We ran HSEsol on a thin film exposing the (11$\bar{2}$0) face of francium lutetium selenide FrLuSe$_{2}$ (approximately 8 Å thick, indexed in the ordered unit cell, with Rb on the outermost Fr sites) and found that its calculated smallest direct gap is 2.758 eV.

When the (11-20) surface of In3GaAs4 (space group P3m1) (8.4 Å film) is calculated with DFT-HSE06, the calculated smallest direct gap is 1.782 eV. In experiments on bulk In0.75Ga0.25As (alloy, F-43m), the band gap is 0.57 eV (12 K, band-to-band photoluminescence peak).

We ran HISS on the (11-20) surface of ZnO (space group R3m) (4.8 Å film) and found that its calculated smallest direct gap is 3.937 eV. Experiment gives bulk ZnO (hexagonal, P63mc) a band gap of 3.3 eV.

When the indium(III) antimonide (101) surface (space group P4$_{2}$/mnm) (12.0 Å thick) is calculated with DFT-PBEsol, the calculated smallest direct gap is 0.793 eV. In the lab, bulk InSb (zincblende, F-43m) shows a band gap of 0.18 eV (298 K).

When the magnesium cyanamide (110) surface (space group I$\bar{4}$2d) (15.8 Å thick) is calculated with HISS (remark: doubtful: the cells may differ in a second way, such as a distortion that only some of them made, so their differences needn't come from the stated change), the calculated smallest direct gap is 6.002 eV.

We ran HSE06+D3 on a 2D sheet of MoSeTe (space group Pnnm) (thickness of 3 layers) and found that its calculated smallest direct gap is 1.530 eV.

We ran HSE12s+SOC on the (100) surface of lutetium copper oxide LuCuO$_{3}$ (space group Pnma) (12.2 Å thick) and found that its calculated smallest direct gap is 2.210 eV.

We ran DFT-HSE06 on the CdHg$_{4}$STe$_{4}$ (100) surface (space group Imm2) (6.8 Å thick) and found that its calculated smallest direct gap is 1.603 eV.